Within HSE06, Mg2SnS4 [Pnma] is found to have a calculated E_gap of 3.24 eV. As measured, Mg2SnS4 (Pnma) has a band gap of 2.05 eV (orthorhombic, approximate).
Within HSE06, CaBeO2 [P2_12_12_1] is found to have a calculated E_gap of 7.14 eV.
KNbS2 [P6_3/mmc] was studied in HSE06, where its calculated E_gap equals 1.36 eV.
K2Dy4Cu4S9 [C2/m] was studied in HSE06 (remark: 4f levels left out), where its calculated E_gap equals 1.73 eV.
Within G0W0 with spin-orbit coupling, Mg2Sn2As3P [C2] is found to have a calculated E_gap of 1.57 eV.
sodium germanate [P2_12_12_1] was studied in HSE06, where its calculated E_gap equals 4.65 eV.
Within DD-r2SCANH with spin-orbit coupling, Ca2CdP2 [Cmc2_1] is found to have a calculated E_gap of 2.24 eV. When Ca2CdP2 (Cmc21) is measured, the optical gap is 1.98 eV (at an unstated temperature, by optical measurements).
Within TASK, CuAlGeS4 [I-4] is found to have a calculated E_gap of 2.30 eV.
Al2TeSe [R3m] was studied in HSE06, where its calculated E_gap equals 1.71 eV.
Within r2SCAN+rVV10, Ba5Bi2O2 [C2/m] (remark: without spin-orbit coupling) is found to have a calculated E_gap of 0.09 eV.
Ba2BiNbO6 [R-3] was studied in DD-r2SCANH with spin-orbit coupling, where its calculated E_gap equals 3.21 eV. As measured, Ba2BiNbO6 (double perovskite, R-3) has a band gap of 2.8 eV (film, 300 K, UV-vis-NIR absorption).
Within HSE06, Cu2SnO3 [Cmc2_1] is found to have a calculated E_gap of 0.85 eV.
Within r2SCAN, CdHfN2 [P3m1] is found to have a calculated E_gap of 1.45 eV.
InGaO3 II was studied in r2SCANh, where its calculated E_gap equals 3.16 eV. When InGaO3 (β-Ga2O3 type, C2/m) is measured, the band gap is 3.3 eV (approximate).
Within HSE06, BaZn2O3 [Cmc21] is found to have a calculated E_gap of 3.59 eV.
Within HSE06, zinc-blende BeSe [F-43m] is found to have a calculated E_gap of 3.47 eV. In experiments on it, the band gap is 4.3 eV (adamantine, 300 K).
BaGe2P2 [P4_2mc] (start: r²SCAN) was studied in GW (G₀W₀@r2SCAN), where its calculated E_gap equals 1.32 eV.
Within GW (G₀W₀@r2SCAN), wolframite indium niobate (start: r²SCAN) is found to have a calculated E_gap of 5.13 eV.
Within r2SCAN+U, MgV13O18 [P1] is found to have a calculated E_gap of 0.72 eV.
erbium orthovanadate [I4_1/amd] was studied in r2SCAN (remark: 4f levels left out), where its calculated E_gap equals 3.33 eV.
Within HSE06, NaLaSe4 [P4/nbm] is found to have a calculated E_gap of 1.46 eV.
Within GW (G₀W₀@r2SCAN), CoSb2-type rhodium diphosphide (start: r²SCAN) is found to have a calculated E_gap of 0.86 eV. As measured, it has an optical gap of 1.0 eV (powder, 298 K, approximate, diffuse reflectance).
Within HSE06, Bi4Se5S [C2/m] is found to have a calculated E_gap of 0.51 eV.
Pd3S4 [R-3m] was studied in optB86b-vdW, where its calculated E_gap equals 0.00 eV.
CuPt-ordered GaAlAs2 [R3m] was studied in HSEsol, where its calculated E_gap equals 1.73 eV.
CaAl2P2 [P6_3/mmc] was studied in HSE06, where its calculated E_gap equals 0.85 eV.
SrCa2Y6O12 [P-6] was studied in HSE06, where its calculated E_gap equals 4.93 eV.
Within r2SCAN+rVV10, Nd2GeBr2 [P-3m1] (remark: 4f levels left out) is found to have a calculated E_gap of 0.25 eV.
Within r2SCAN+rVV10, RbTl2Sn2 [I4/mmm] is found to have a calculated E_gap of 0.00 eV.
K2CdGeTe4 [I-42m] was studied in HSE06, where its calculated E_gap equals 1.13 eV.
Within HSE06+D3, Bi4Te3Se3 [R3m] is found to have a calculated E_gap of 0.40 eV.
Within HSE06 with spin-orbit coupling, SrSiTeO6 [P312] is found to have a calculated E_gap of 5.42 eV.